Q: What does anisotropic Eliashberg theory in PBEsol give for Rh2P [Fm-3m]?
A: The superconducting temperature by anisotropic Eliashberg theory is 0.0 K.
As measured, it has a superconducting temperature of 1.3 K (C1).

Q: What does GGA-PBEsol give for hexagonal YAl3B2 [P6/mmm, hexagonal]?
A: The density is 3.86 g/cm³ and the states at Fermi level is 0.39 per eV per atom.

Task: estimate the perturbation theory (r2SCAN) result for tetragonal KN3 [I4/mcm] (temperature: 300, bands: hse06, carriers: holes, doping: 19).
Answer: electronic permittivity, as AMSET was given it 2.5

Q: What does r²SCAN give for orthorhombic K3AgGe4 [Pmmn, orthorhombic]?
A: The formation energy is -0.24 eV/atom.

Q: What does r²SCAN give for trigonal LuYCu2S4 [P3m1, trigonal]?
A: The volume is 19.8 Å³/atom.

Q: What does r²SCAN give for triclinic KNaP2O6 [P1, triclinic]?
A: The electronic permittivity is 2.25.

Task: estimate the r2SCAN+rVV10 result for monoclinic As2Se3 [C2, monoclinic].
Answer: net magnetic moment 0.00 μB/atom

Q: What does GGA-PBEsol give for cubic LiPt2Be [Fm-3m, cubic]?
A: The phonon-limited resistivity at 300 K is 2.5 μΩ cm.

Q: What does r²SCAN give for LiHfSiAs [P4/nmm]?
A: The volume is 16.4 Å³/atom.

Task: estimate the r²SCAN result for Pd3Hg2O2 [R-3m].
Answer: density 10.01 g/cm³, energy above competing phases 71 meV/atom, cohesive energy 3.04 eV/atom and states at Fermi level 0.34 per eV per atom

Q: What does HSE06 give for tetragonal Ba2PbZrO6 [P4/nbm, tetragonal]?
A: The calculated band gap is 1.38 eV.

Q: What does r²SCAN give for tetragonal ThGeS [I4/mmm, tetragonal]?
A: The density is 8.28 g/cm³, the energy above competing phases is -93 meV/atom, the cohesive energy is 5.84 eV/atom and the states at Fermi level is 0.21 per eV per atom.
Experimentally, ThGeS (tetragonal, P4/nmm) has a density of 8.4 g/cm³ (powder, X-ray density).

Q: What does r2SCAN+rVV10 give for rhombohedral Zr2TiSb3 [R-3m, rhombohedral]?
A: The density is 6.92 g/cm³, the energy above competing phases is 41 meV/atom, the cohesive energy is 4.93 eV/atom and the states at Fermi level is 0.71 per eV per atom.

Q: What does G0W0@r2SCAN (with r2SCAN's spin-orbit coupling added) give for triclinic NaSb3O4I2 [P1, triclinic]?
A: The calculated least direct gap by G0W0 with spin-orbit coupling is 3.81 eV and the calculated excess of the least direct gap over the band gap by G0W0 with spin-orbit coupling is 0.19 eV.

Task: estimate the r2SCAN+rVV10 result for trigonal Zr2CSe2 [P-3m1, trigonal].
Answer: volume 19.8 Å³/atom

Q: What does HSE06 give for chalcopyrite ZnGeP2 [I-42d]?
A: The calculated least direct gap is 2.02 eV.
In the lab, ZnGeP2 (I-42d) shows a smallest direct gap of 2.37 eV (chalcopyrite, 300 K, A transition, pseudodirect material).

Q: What does r2SCAN+U give for perovskite KNiF3 [Pm-3m]?
A: The lowest optical vibration at Γ in either order is 139 cm⁻¹ and the spin-phonon shift at Γ is 15 cm⁻¹.

Q: What does r2SCAN+rVV10 with independent particles and HSE06's gap give for NaZnP [P4/nmm]?
A: The electronic permittivity by independent particles is 7.82, the spread of the onset of absorption between polarisations is 0.49 eV and the absorption coefficient at 589 nm is 0.01 per μm.

Q: What does r²SCAN give for V2MoO8 [Cm]?
A: The volume is 13.2 Å³/atom.
When V2MoO8 (Cmm2) is measured, the volume is 13.18 Å³/atom (diffraction).

Q: What does r2SCAN+rVV10 give for NaGaSe2 [I-42d]?
A: The net magnetic moment is 0.00 μB/atom.

Q: What does HSE06 give for Pb3I2Cl4 [R-3m]?
A: The calculated band gap is 3.29 eV.

Q: What does GGA-PBE give for tetragonal Y2Cu2In [P4/mbm, tetragonal]?
A: The formation energy is -0.41 eV/atom.

Q: What does r2SCAN+rVV10 give for tetragonal LiGaGe2N4 [I-4, tetragonal]?
A: The formation energy is -0.56 eV/atom.

Task: estimate the r²SCAN result for RuCu2Be3 [P4/mmm].
Answer: formation energy -0.15 eV/atom

Task: estimate the r2SCAN+rVV10 result for orthorhombic CsTl3I4 [Cmmm, orthorhombic].
Answer: formation energy -0.95 eV/atom

Q: What does r²SCAN give for trigonal CaY4Co2 [P-3m1, trigonal]?
A: The volume is 28.9 Å³/atom.

Task: estimate the r2SCAN+rVV10 result for orthorhombic Na2O2 [Immm, orthorhombic].
Answer: density 2.54 g/cm³, energy above competing phases 14 meV/atom and cohesive energy 3.21 eV/atom
Experiment gives Na2O2 (hexagonal, P-62m) a density of 2.6 g/cm³.

Q: What does r²SCAN give for Li2GeF6 [P321]?
A: The calculated band gap is 7.55 eV.

Task: estimate the HSE06 result for tetragonal SrScHO2 [P4/mbm, tetragonal].
Answer: calculated band gap 3.78 eV

Q: What does rev-vdW-DF2 give for trigonal Cs4HgTeF4 [P3m1, trigonal]?
A: The calculated least direct gap is 0.72 eV.

Task: estimate the HSE06 result for rhombohedral LiLaS2 [R-3m, rhombohedral].
Answer: calculated least direct gap 3.60 eV

Q: What does r2SCAN+rVV10 give for rhombohedral Ge2SbTe3Cl [R3m, rhombohedral]?
A: The formation energy is -0.23 eV/atom.